With optB88-vdW, we obtain for W3Te5S in Cm an average volume per atom of 26.0 A^3/atom.
Calculations on CoHgC4N4Se3S in P1 with DFT-HSE06 yield a largest single-site spin moment (m_max) of 2.660 μ_B.
With DFT-HSE06, we obtain for Rh2As2SeS in P21 a mean nearest-neighbour (NN) distance of sulfur for a coordination number of 4 of 2.402 angstrom and a mean nearest-neighbour (NN) distance of selenium for a coordination number of 4 of 2.448 angstrom.
With DFT-PBEsol, we obtain for HfSi2 in P6222 an average volume per atom of 15.8 A^3/atom. Experiment gives HfSi2 (Cmcm) a volume of 16.23 Å³/atom (diffraction).
Calculations on Nb4N5 in I4/m (+1.6% biaxial strain in the (001) plane) with HSEsol yield a density of states within about 0.2 eV of the Fermi energy of 0.171 states/eV per atom, an energy relative to the unstrained structure of 11.00 meV atom⁻¹ and an average in-plane stress (tensile positive) of 9.653 GPa.
Calculations on SnTaBa2O6 in P4/mmm with DFT-PBEsol yield an elastic stiffness coefficient c33 of 200.8 GPa, an elastic stiffness coefficient c44 of 66.12 GPa, a ν_H of 0.247, a speed of sound (longitudinal, polycrystalline) of 5.527 km/s, a polycrystalline transverse sound velocity of 3.204 km/s and an elastic Debye temperature θ_D of 435.5 K.
With optPBE-vdW, we obtain for GaPd2Mn in Fm-3m a net magnetization of 1.02 μ_B/atom.
Calculations on InBi2O4F in C2/m with DFT-r2SCAN yield an a of 10.64 angstrom, a b-axis length of 3.423 angstrom, a cell parameter along the c axis of 6.812 angstrom, a calculated density of 9.084 g/cm^3, a mean NN distance of 2.268 angstrom and a lattice parameter β (conventional cell) of 114.9 degrees.
Calculations on AlB2N3 in P63mc (at 4 GPa) with DFT-r2SCAN yield a softest optical mode frequency at q = 0 (negative if unstable) of 128.2 cm⁻¹, a Tr(κ_L)/3 at 300 K of 102.9 W/(m K), an in-plane (⊥ c) lattice thermal conductivity at 300 K of 120.4 W/(m K), a phonon thermal conductivity along the c-axis at 300 K of 67.74 W/(m K) and a mean κ_lat of the monoisotopic crystal at T = 300 K of 109.3 W/(m K).
With DFT-r2SCAN, we obtain for MgLa2FeSe6 in R-3 a density of states within about 0.2 eV of the Fermi energy of 0.291 states/eV per atom, a spin polarisation in the vicinity of the Fermi level of 51.95 % and a largest single-site spin moment (m_max) of 3.577 μ_B.
Calculations on ZnCd2SSe2 in P3m1 with DFT-r2SCAN yield a density of states within about 0.2 eV of the Fermi energy of 0.130 states/eV per atom.
Calculations on PtCuMoTa in Pmmm with DFT-PBEsol yield an average volume per atom of 14.7 A^3/atom.
With SevenNet-l3i5 (machine-learned potential), we obtain for Pt2Pd3 in I4/mmm (+1% biaxial strain in the (110) plane) an average volume per atom of 15.6 A^3/atom.
Calculations on TiAg2BaF8 in P2/m with DFT-PBEsol (remark: doubtful) yield an electron effective mass of 2.28 m_e.
Calculations on Pt2B in P63/mmc with DFT (LDA) yield a ΔE_f of -0.19 eV per atom.
With revTPSS, we obtain for MoTaS3Se in P3m1 (remark: doubtful: it includes the strain energy of another functional's geometry) a ΔE_f of -0.89 eV per atom.